- orthorhombic MgO2Sn (space group Imma, No. 74): PBE+D3(BJ) volume per atom 16.4 Å³ per atom
- ZB gallium arsenide: GGA-PBEsol Hill-averaged Poisson ratio 0.243, Vickers hardness predicted by an empirical model 6.528 GPa, polycrystalline longitudinal sound velocity 4.902 km/s, polycrystalline transverse sound velocity 2.857 km/s, elastic Debye temperature θ_D 333.4 K; vs expt.: Poisson's ratio 0.24, Knoop hardness 731 kgf/mm² (298 K), longitudinal speed of sound 5150 m/s, transverse speed of sound 3.35 km/s (300 K), Debye temperature 344 K (zincblende, 300 K)
- trigonal C2SiTi (space group P3m1, No. 156): r²SCAN (remark: doubtful: it includes the strain energy of another functional's geometry) ΔH_f -0.26 eV/atom
- ZrGa2-type Al2Ti, uniaxial [010] strain of +1%: GGA-PBE lattice parameter along the a axis 3.927 Å, lattice constant b 12.28 Å, lattice parameter c 3.996 Å, density 3.512 g/cm3, ⟨d_NN⟩ 2.740 Å, minimum first-shell distance around Ti 2.741 Å; vs expt.: Al2Ti (Cmmm): a = 3.959, b = 12.094, c = 4.032 Å (diffraction, on the paper's own axes); unstrained Al2Ti (I41/amd): density 3.512 g/cm³ (X-ray density)
- A15 IrTi3, uniaxial [111] strain of -2.4%: PET-MAD-S 1.6 (machine-learned potential) (remark: without LO-TO splitting) ω_max(Γ) 317 cm^-1
- rhombohedral F4H3K (space group R-3c, No. 167), uniaxial [1-100] strain of +4.5%: PBE+D4 conduction-band effective mass 0.61 m₀
- trigonal AsMnNSn (space group P3m1, No. 156), cell parameters taken from MnSnNSb: RPBE density of states N(E) averaged over approximately E_F ± 0.2 eV 0.331 states/eV per atom, avg. Fermi velocity v_F 3.184 10⁵ m/s, degree of spin polarisation around E_F 13.70 %, maximum spin magnetic moment on a single atom 3.126 μB
- rhombohedral Co6Ta7 (space group R-3m, No. 166), shear strain of +2.25% between the [0001] and [11-20] directions: EAM (force field) elastic strain energy 0.533 meV/atom, shear stress 0.522 GPa
- monoclinic ordered Sn1.5Si1.5Pb2 (space group Cm, No. 8): LDA density of states N(E) averaged over approximately E_F ± 0.2 eV 0.151 states/eV per atom
- hexagonal tantalum arsenide (TaAs) (space group P63/mmc, No. 194): HSE computed electronic band gap 0.00 eV
- otavite (CdCO3) (space group R-3c): r²SCAN (remark: doubtful) computed electronic band gap 3.42 eV
- trigonal Ge5Si (space group P-3m1, No. 164): LDA volume per atom 22.1 Å³ per atom